Calculated properties

At the PBEsol level, trigonal CaH12O6Br2 in P321 shows a cell length a of 8.011 Å, a lattice constant c of 3.943 Å, a crystal density of 2.333 g/cm^3 and an avg. NN distance rNN of 1.189 Å. When CaH12O6Br2 (P321) is measured, a = 8.164, c = 4.016 Å (single crystal, X-ray diffraction) and the density is 2.19 g/cm³.

According to PBE, orthorhombic ordered W0.5Mo0.5Se2 in Pmmn has a harmonic mean of the directional hole effective masses of 0.852 m₀.

According to PBE, half-Heusler MnPtSn in F-43m (at a pressure of 6 GPa) has a V/N of 19.0 Å³/atom. Experimentally, MnPtSn (F-43m) at ambient pressure has a volume of 20.48 Å³/atom (diffraction).

According to PBE, AuBe5-type HfNi5 (sheared by +1.5% between the [110] and [001] axes) has a calculated electronic band gap of 0.00 eV.